Computed values

Task: estimate the PBEsol+D3(BJ) result for Cs₂Al₂N₂S [C2/m, no. 12].
Answer: average volume per atom 19.4 Å³ per atom

Q: What does HSE06 give for Pb₆HgS₆Se [R3m, no. 160]?
A: The average volume per atom is 34.3 Å³ per atom.

Task: estimate the r2SCAN0 result for CdGa₂O₄ (cadmium gallate) [P4̄2m, no. 111].
Answer: calculated VBM–CBM gap 4.16 eV
In the lab, CdGa2O4 (Fd-3m) shows a band gap of 3.5 eV (powder, diffuse reflectance).

Task: estimate the PBEsol result for HgMg5S3Se3 [P3m1].
Answer: hole effective mass (harmonic mean over directions) 0.423 m_e, shear modulus (VRH average) 15.92 GPa, Young's modulus (Voigt–Reuss–Hill average) 43.37 GPa, elastic stiffness c11 80.01 GPa and elastic stiffness c12 42.07 GPa